Simulation summary

At the DFT (PBEsol) level, a (001) film of In (about 7 Å thick, with Sb for the outermost In) shows a DOS near EF (about ±0.2 eV) of 0.760 states/eV per atom. At the DFT (PBEsol) level, a neutral P-on-Al antisite (site 2 of 3) in Ga2Al3P4As [Cm] (30-atom cell) shows an average outward breathing displacement of the defect's nearest neighbours of 0.036 Å and a max. displacement of host atoms of 0.096 Å. At the HSE06@PBE level, the (100) surface of HfO2 [Pca21] (7.8 Å film) shows a calculated minimum direct energy gap of 5.936 eV. In experiments on bulk HfO2 (monoclinic, P21/c), the smallest direct gap is 5.61 eV (powder, 300 K, diffuse reflectance). At the PBE+D3(BJ) level, a nanosheet of rhombohedral SnP₂S₆ [R3] (1 layer) shows a calculated minimum direct energy gap of 1.362 eV. According to DFT (PBE), the O_{N} defect in a sheet of BN (1 in 16) (remark: doubtful: it includes the strain energy of another functional's geometry) has a ΔE_sub of 1.70 eV. At the MACE-MPA-0 (machine-learned potential) level, the (112̄0) surface plane of hexagonal ZrMoN₂ [P6̄m2] (6.0 Å film) shows a surface energy per unit area of 1.32 J m⁻². According to DFT (PBEsol), Co substituting for Au in Rb3Au3Sb2 [R-3m] (1 in 12) has a unit-cell edge length a of 6.323 Å, a unit cell dimension c of 21.85 Å, an average distance from the dopant site to its 2 nearest neighbors of 2.508 Å and a ΔV_atom/V_atom of -0.481 %. According to PET-OMat-S (machine-learned potential), the (100) surface of MgCoO2 [Pmn21] (9.8 Å film) (remark: not the ground state) has a surface energy per unit area of 1.12 J m⁻². According to DFT (PBE), the (001) surface plane of monoclinic KMnS₂ [C2/c] (9.7 Å film) (remark: doubtful) has an E_vac − EF of 4.46 eV. According to HSE06 hybrid DFT, the (11-20) surface of ZnInAlS4 [R3m] (4.0 Å film) has an electron affinity χ of 3.88 eV. According to DFT (PBEsol), the (110) surface plane of tetragonal ordered Mg₀.₇₅Zn₀.₂₅O [P4/mmm] (4.2 Å film) has a surface energy per unit area of 0.93 J m⁻². According to PET-OMAD-S (machine-learned potential), triclinic ordered Cd₀.₆Zn₀.₄S₀.₆Te₀.₃Se₀.₁ [P1] has an isotropic shear modulus μ (Hill approximation) of 20.78 GPa, a Young's modulus (Voigt–Reuss–Hill average) of 55.51 GPa, a highest zone-center phonon frequency of the computed cell of 303.3 cm-1, a mixing enthalpy with respect to Cm Cd₃Zn₂S₃Se₂ and Cm Cd₃Zn₂S₃Te₂ of 0.702 meV per atom, a Poisson's ratio (Voigt–Reuss–Hill average) of 0.336 and a speed of sound (longitudinal, polycrystalline) of 3.996 km s⁻¹.